Calculated properties

Within DFT-r2SCAN, V2TmK3O8 [P-3m1, no. 164] is found to have an atomic volume of 16.0 Å³ per atom. Experimentally, V2TmK3O8 (P-3m1) has a volume of 16.29 Å³/atom (293 K, diffraction).

ThRuSb [F-43m] was studied in DFT-PBE, where its E_f equals -0.59 eV atom⁻¹.